GaAc2RbSb2O10 (P4/mmm) by HSE06 => volume 14.6 Å³ per atom
TiOCl (Pmmn) by r2SCAN => net magnetic moment 0.00 μB per atom
W2BaK2O8 (R-3m) by HSE06, on the structure from r²SCAN, of the electrons alone, at long wavelengths => refractive index in HSE06 1.667, birefringence in HSE06 0.036
ScPtGa (Pnma) by r²SCAN, for the best-conducting or the mean polarisation => energy of the lowest plasmon for the best-conducting or the mean polarisation 13.39 eV
Pt3Mg2O8 (R-3m) by r2SCAN => theoretical least direct gap 0.78 eV
ScIrC (P213) by r2SCAN => density 10.14 g/cm³, energy above competing phases 198 meV/atom, cohesive energy 6.81 eV/atom, states at Fermi level 0.31 per eV per atom
YOTeBr (P4/nmm) by r²SCAN+rVV10 => width of the hyperbolic range of photon energy 0.98 eV, chroma C* 9, lightness L* 58, redness a* -9, yellowness b* 0.00, least plasma energy over polarisations 0.01 eV
ScTiB2C (R3m) by r2SCAN => density 4.13 g/cm³, energy above competing phases 50 meV/atom, states at Fermi level 0.26 per eV per atom
MoTl2O4 (Fd-3m) by r2SCAN => net magnetic moment 0.00 μB per atom
CsWO4H (P2_1/c), window: 600 1400 by PBEsol => strongest Raman line between 600 and 1400 cm⁻¹ 680 cm⁻¹, scattering efficiency of the strongest Raman line between 600 and 1400 cm⁻¹ 963.2 10⁻⁹ per cm and steradian, scattering efficiency of all the Raman lines between 600 and 1400 cm⁻¹, longitudinal ones aside 1636.3 10⁻⁹ per cm and steradian, share of the strongest Raman line between 600 and 1400 cm⁻¹ in the spectrum's area 28 %, highest vibration at Γ, without the longitudinal shift 3342 cm⁻¹
BiCdO2Br (Cmcm) by r²SCAN+D4 => volume 19.1 Å³ per atom
antiperovskite Li3OBr (Pm-3m) by r²SCAN+D4 => density 3.17 g/cm³, energy above competing phases 36 meV/atom
CuS2 (R-3m) by r2SCAN => volume 17.2 Å³ per atom [measured: CuS2 (P21): volume 15.46 Å³/atom (293 K, diffraction)]
NaAlSiO4 (P21/c) by r2SCAN => electronic permittivity 2.26
RbBrCl (I4/mmm) by r²SCAN+rVV10 => formation energy -1.53 eV per atom
GaPtDy (Pnma) by r2SCAN => density 12.26 g/cm³, energy above competing phases -67 meV/atom, states at Fermi level 0.48 per eV per atom